rock-salt CTi [Fm-3m, no. 225]; GFN1-xTB (tight binding); average volume per atom 9.8 Å³/atom; vs experiment: volume 10.13 Å³/atom (diffraction)
hexagonal La2O3 [P-3m1, no. 164], 5 GPa; DFT (PBEsol); average volume per atom 15.3 Å³/atom; vs experiment: La2O3 (Ia-3) at ambient pressure: volume 18.62 Å³/atom (diffraction)
CaP2Pd2 [I4/mmm, no. 139]; DFT (PBEsol); average volume per atom 16.3 Å³/atom
fluorite-type CoSi2 [Fm-3m]; PBE+rVV10L; average volume per atom 12.7 Å³/atom; vs experiment: volume 12.87 Å³/atom (diffraction)
wurtzite InN [P63mc], at 5 GPa; MACE-MPA-0 (machine-learned potential); average volume per atom 15.5 Å³/atom; vs experiment: InN (P63mc) at ambient pressure: volume 15.39 Å³/atom (diffraction)
beta-brass (CuZn), ε_biax = +2% in the (111) plane; DFT (PBEsol); average volume per atom 12.7 Å³/atom; vs experiment: unstrained CuZn (Pm-3m): volume 12.77 Å³/atom (diffraction)
hexagonal diamond Sn [P63/mmc, no. 194]; DFT (PBEsol); average volume per atom 34.7 Å³/atom; vs experiment: Sn (I41/amd): volume 27.05 Å³/atom (diffraction)
BrKO3 [R3m, no. 160]; SevenNet-0 (machine-learned potential); average volume per atom 18.5 Å³/atom; vs experiment: volume 16.95 Å³/atom (diffraction)
BiCoTi [F-43m, no. 216]; r2SCAN meta-GGA; average volume per atom 17.9 Å³/atom
AlIn3 [I4/mmm]; DFT-LDA; average volume per atom 23.0 Å³/atom
gamma-CuTi-type AgZr; MEAM (force field); average volume per atom 20.0 Å³/atom; vs experiment: volume 19.85 Å³/atom (diffraction)
rock-salt BaSe [Fm-3m, no. 225]; DFT (PBEsol); average volume per atom 35.3 Å³/atom; vs experiment: volume 35.94 Å³/atom (diffraction)